{"formula": "palladium thiophosphate", "sg": "P-3m1, No. 164", "case": "As on the P site (AsP), 1 in 4", "xc": "PBE+D3(BJ)", "lattice constant a [angstrom]": 6.800, "cell parameter along the c axis [angstrom]": 7.307, "mean dopant-site bond length (CN = 4) [angstrom]": 2.226, "ΔV/V (per-atom volumes) [%]": 0.996}
{"formula": "1T-SnSe2", "sg": "P-3m1", "case": "Br substituting for Se, 1 in 18", "xc": "PBE+D3(BJ)", "lattice constant a [angstrom]": 3.871, "cell parameter along the c axis [angstrom]": 5.877, "mean dopant-site bond length (CN = 3) [angstrom]": 2.914, "ΔV/V (per-atom volumes) [%]": -0.429}
{"formula": "2H-WSe2", "sg": "P63/mmc", "xc": "rev-vdW-DF2", "lattice constant a [angstrom]": 3.302, "cell parameter along the c axis [angstrom]": 13.09, "experiment": "a = 3.286 Å (2H)"}
{"formula": "NaBiTi2O6", "sg": "C2/m", "xc": "DFT (PBE)", "lattice constant a [angstrom]": 10.91, "cell parameter along the b axis [angstrom]": 5.461, "cell parameter along the c axis [angstrom]": 5.697, "crystal density [g/cm3]": 4.463, "mean NN distance [angstrom]": 1.953, "interaxial angle β in the conventional cell [°]": 111.8, "experiment": "Na0.5Bi0.5TiO3 (alloy, rhombohedral perovskite, R3c): density 6.01 g/cm³ (ceramic, X-ray density, powder XRD Rietveld)"}
{"formula": "titanium tetrabromide", "sg": "C2/c, No. 15", "case": "S on the Br site (SBr) (1-fold site), 12.5% S", "xc": "PBE+D3(BJ)", "lattice constant a [angstrom]": 11.66, "cell parameter along the b axis [angstrom]": 7.716, "cell parameter along the c axis [angstrom]": 6.344, "mean separation between the doped site and its nearest neighbour (NN) [angstrom]": 2.186, "ΔV/V (per-atom volumes) [%]": -2.207}
{"formula": "Ir2PdNiSi4", "sg": "Pm", "xc": "DFT (PBEsol)", "lattice constant a [angstrom]": 5.390, "cell parameter along the b axis [angstrom]": 3.413, "cell parameter along the c axis [angstrom]": 5.974, "crystal density [g/cm3]": 10.00, "mean NN distance [angstrom]": 2.373, "interaxial angle β in the conventional cell [°]": 90.36}
{"formula": "Mg₂ZnO₃", "sg": "Immm, No. 71", "xc": "DFT (PBE)", "lattice constant a [angstrom]": 3.029, "cell parameter along the b axis [angstrom]": 4.274, "cell parameter along the c axis [angstrom]": 9.073}
{"formula": "NiAl", "sg": "R-3m", "case": "Cu substituting for Ni, under +1.6% of biaxial strain in the (0001) plane ({111} on the underlying cubic axes), 1 in 16", "xc": "DFT (PBE)", "lattice constant a [angstrom]": 2.775, "cell parameter along the c axis [angstrom]": 11.67, "mean dopant-site bond length (CN = 12) [angstrom]": 2.660, "ΔV/V (per-atom volumes) [%]": 0.494}
{"formula": "MoSeTe", "sg": "P3m1, No. 156", "xc": "rev-vdW-DF2", "lattice constant a [angstrom]": 3.418, "cell parameter along the c axis [angstrom]": 27.07, "crystal density [g/cm3]": 7.336, "mean NN distance [angstrom]": 2.611, "average layer spacing d_avg [angstrom]": 6.767}
{"formula": "ScTaC₂", "sg": "R-3m, No. 166", "xc": "DFT (PBEsol)", "lattice constant a [angstrom]": 3.171, "cell parameter along the c axis [angstrom]": 15.77}
{"formula": "B2 CoGa", "sg": "Pm-3m", "xc": "DFT (PBE)", "lattice constant a [angstrom]": 2.883, "experiment": "a = 2.878 Å (diffraction)"}
{"formula": "NbVO₅", "sg": "Pmn2₁, No. 31", "xc": "DFT (PBE)", "lattice constant a [angstrom]": 3.722, "cell parameter along the b axis [angstrom]": 4.111, "cell parameter along the c axis [angstrom]": 12.40, "crystal density [g/cm3]": 3.917, "mean NN distance [angstrom]": 1.770, "min. internuclear distance [angstrom]": 1.596}
{"formula": "Fe₂AlB₂ MAB phase", "xc": "DFT (PBEsol)", "lattice constant a [angstrom]": 2.895, "cell parameter along the b axis [angstrom]": 11.00, "cell parameter along the c axis [angstrom]": 2.795, "experiment": "a = 2.925, b = 11.033, c = 2.868 Å (neutron powder diffraction, on the paper's own axes)"}
{"formula": "Cs₂PbCdCl₆", "sg": "P4/mmm, No. 123", "case": "Se on the Cl site (SeCl) (next to 1 Cd and 1 Pb), 1 in 24", "xc": "DFT (PBE)", "lattice constant a [angstrom]": 7.788, "cell parameter along the c axis [angstrom]": 5.633, "mean dopant-site bond length (CN = 2) [angstrom]": 2.791, "ΔV/V (per-atom volumes) [%]": 0.953}
{"formula": "SnGe", "sg": "R-3m", "case": "P substituting for Ge, 7.14% P", "xc": "DFT (PBEsol)", "lattice constant a [angstrom]": 4.324, "cell parameter along the c axis [angstrom]": 21.20, "mean dopant-site bond length (CN = 4) [angstrom]": 2.569, "ΔV/V (per-atom volumes) [%]": 0.114}
{"formula": "InAlPSb", "sg": "P3m1, No. 156", "case": "Sn on the In site (SnIn), 1 in 9", "xc": "r2SCAN meta-GGA", "lattice constant a [angstrom]": 4.220, "cell parameter along the c axis [angstrom]": 7.081, "mean dopant-site bond length (CN = 4) [angstrom]": 2.708, "ΔV/V (per-atom volumes) [%]": 0.142}
{"formula": "bismuth(III) telluride", "sg": "R-3m, No. 166", "xc": "PBE+D3(BJ)", "lattice constant a [angstrom]": 4.380, "cell parameter along the c axis [angstrom]": 30.18, "crystal density [g/cm3]": 7.956, "mean NN distance [angstrom]": 3.100, "average layer spacing d_avg [angstrom]": 10.06, "experiment": "a = 4.38, c = 30.5 Å (rhombohedral), density 7.7 g/cm³ (300 K)"}
{"formula": "Cd₂SeTe", "sg": "R3m, No. 160", "case": "As on the Se site (AsSe), 1 in 7", "xc": "r2SCAN meta-GGA", "lattice constant a [angstrom]": 4.463, "cell parameter along the c axis [angstrom]": 22.17, "mean dopant-site bond length (CN = 4) [angstrom]": 2.589, "ΔV/V (per-atom volumes) [%]": -0.385}
{"formula": "scandia", "sg": "R-3c, No. 167", "xc": "DFT (PBEsol)", "lattice constant a [angstrom]": 5.314, "cell parameter along the c axis [angstrom]": 14.13}
{"formula": "Al3PAs2", "sg": "Imm2", "case": "Ge substituting for As, 1 in 10", "xc": "DFT (PBE)", "lattice constant a [angstrom]": 3.992, "cell parameter along the b axis [angstrom]": 11.99, "cell parameter along the c axis [angstrom]": 5.680, "mean dopant-site bond length (CN = 4) [angstrom]": 2.469, "ΔV/V (per-atom volumes) [%]": 0.380}
{"formula": "SbAs₇", "sg": "Pm, No. 6", "case": "Si on the As site (SiAs) (site 7 of 7), 1 in 28", "xc": "PBE+D3(BJ)", "lattice constant a [angstrom]": 6.632, "cell parameter along the b axis [angstrom]": 3.829, "cell parameter along the c axis [angstrom]": 7.237, "mean dopant-site bond length (CN = 3) [angstrom]": 2.489, "ΔV/V (per-atom volumes) [%]": -0.638}
{"formula": "t-hafnia", "xc": "DFT (PBE)", "lattice constant a [angstrom]": 3.603, "cell parameter along the c axis [angstrom]": 5.241, "crystal density [g/cm3]": 10.28, "mean NN distance [angstrom]": 2.074, "min. internuclear distance [angstrom]": 2.074, "experiment": "HfO2 (phase not stated): density 10.108 g/cm³ (X-ray diffraction)"}
{"formula": "Lu₂TaNbO₈", "sg": "P2, No. 3", "xc": "DFT (PBE)", "lattice constant a [angstrom]": 5.099, "cell parameter along the b axis [angstrom]": 5.487, "cell parameter along the c axis [angstrom]": 5.280}
{"formula": "ZnSnO3", "sg": "C2/m", "case": "Sb substituting for Zn, 1 in 6", "xc": "DFT (PBE)", "lattice constant a [angstrom]": 12.10, "cell parameter along the b axis [angstrom]": 3.272, "cell parameter along the c axis [angstrom]": 8.239, "mean dopant-site bond length (CN = 4) [angstrom]": 2.150, "ΔV/V (per-atom volumes) [%]": 3.566}